Calculated properties

| crystal | symmetry | case | method | remark | result | measured |
|---|---|---|---|---|---|---|
| α-BaTi(PO<sub>4</sub>)<sub>2</sub> | - | - | hybrid DFT (HSE06) | - | theoretical E<sub>g</sub> (direct) 4.55 eV; theoretical band gap including spin-orbit coupling 4.51 eV | BaTi(PO4)2 (phase not stated): band gap 3.8 eV (298 K) |
| Nb<sub>24</sub>As<sub>17</sub>S<sub>10</sub> | Cm | - | DFT (r2SCAN) | - | ΔE<sub>f</sub> -0.94 eV per atom | - |
| Sr<sub>2</sub>AlO<sub>3</sub>Cl | P4/nmm | (001) surface | band alignment in G0W0 (on r²SCAN's bands) | - | E<sub>vac</sub> − E<sub>VBM</sub> (G0W0, lowest-energy surface) 7.70 eV; EA (G0W0, most stable surface) 1.24 eV | - |
| BaSn<sub>2</sub>Bi | R-3m | (01-15) surface | r²SCAN+rVV10 | - | surface energy γ 0.55 J/m^2 | - |
| NaSr<sub>6</sub>O<sub>6</sub>(O<sub>2</sub>) | P2<sub>1</sub>/m | - | DFT (PBEsol) | the magnetic order is undecided | magnetization M 0.07 μB per atom | - |
| AlP | Pbam | - | an optimally tuned hybrid (PBE-based) | - | excess of the minimum direct energy gap over E<sub>g</sub> as predicted by the optimally tuned hybrid 0.17 eV; tuned fraction of short-range exact exchange 26.6 %; Wannier function spread (tuning orbital) 2.93 Å² | - |
| CuAl<sub>2</sub>PS<sub>2</sub> | I-4m2 | - | DFT (r2SCAN) | - | magnetization M 0.00 μB per atom | - |
| Mn<sub>2</sub>SnO<sub>6</sub> | Pbcn | (110) surface | DFT (r2SCAN) | - | surface energy γ 1.45 J/m^2 | - |
| paracostibite CoSbS | - | - | hybrid DFT (HSE06) | - | theoretical E<sub>g</sub> (direct) 1.34 eV; theoretical band gap including spin-orbit coupling 1.32 eV | band gap 0.69 eV (polycrystal, Arrhenius slope of the intrinsic resistivity above 700 K), optical gap 0.62 eV (roughly, below 200 K, by extrapolating the optical absorption edge, on a single crystal) |
| Ba4CuScHf2O9Te | P4/nmm | - | DFT (r2SCAN) | - | magnetization M 0.00 μB per atom | - |
| Sr<sub>2</sub>ZrSnSi<sub>2</sub>O<sub>10</sub> | P-1 | - | DFT (r2SCAN) | - | static k value 14.3 | - |
| La<sub>2</sub>AlVO<sub>6</sub> | C2/m | - | r²SCAN+U | - | D<sub>calc</sub> 6.50 g cm⁻³; ΔE vs. competing phases 9 meV/atom | - |
| K<sub>12</sub>BaY<sub>13</sub>BiS<sub>25</sub> | P1 | - | DFT (r2SCAN) | - | ΔE<sub>f</sub> -2.15 eV per atom | - |
| Na<sub>2</sub>Nb<sub>3</sub>O<sub>6</sub> | P6<sub>3</sub>/mcm | (0001) surface, slab: large | RPBE | - | OH adsorption energy using the revised PBE functional of Hammer, Hansen and Nørskov -1.00 eV | - |
| Sc<sub>32</sub>RuBi<sub>15</sub>Sb<sub>16</sub> | Pm-3m | (100) surface | DFT (r2SCAN) | - | r2SCAN E<sub>ads</sub>(N<sub>2</sub>, molecular) -2.44 eV | - |
| pre-perovskite PbTiO3 | I4/m | - | r²SCAN+U | - | modulus of elasticity in shear 41 GPa; Young's modulus of elasticity 103 GPa | PbTiO3 (P4mm): Young's modulus 81 GPa (298 K) |
| Ba<sub>2</sub>SrTi<sub>2</sub>O<sub>7</sub> | I4mm | - | DFT (r2SCAN) | - | magnetization M 0.00 μB per atom | - |
| K<sub>2</sub>Ti<sub>3</sub>O<sub>7</sub> | P2<sub>1</sub>/m | (001) surface | DFT (r2SCAN) | - | surface energy γ 0.31 J/m^2 | - |
| Y<sub>16</sub>AgGa<sub>15</sub>O<sub>48</sub> | P-1 | - | r²SCANh | the magnetic order is undecided | magnetization M 0.03 μB per atom | - |
| Li2BaSiS4 | I-42m | (110) surface | DFT (r2SCAN) | - | surface energy γ 0.53 J/m^2 | - |
| Mg<sub>2</sub>ZnO<sub>3</sub> | Immm | - | r²SCAN+rVV10 | - | modulus of elasticity in shear 113 GPa; Young's modulus of elasticity 281 GPa | - |
| Sr<sub>29</sub>Ac<sub>2</sub>O<sub>32</sub> | C2/m | - | DFT (r2SCAN) | - | ΔE<sub>f</sub> -2.99 eV per atom | - |
| ReFeB<sub>4</sub> | Pmma | - | DFT (PBEsol) | - | bulk modulus B<sub>0</sub> 321 GPa | - |
| LaSn<sub>4</sub>Te<sub>2</sub> | P-3m1 | - | DFT (r2SCAN) | - | V/N 38.7 A^3/atom | - |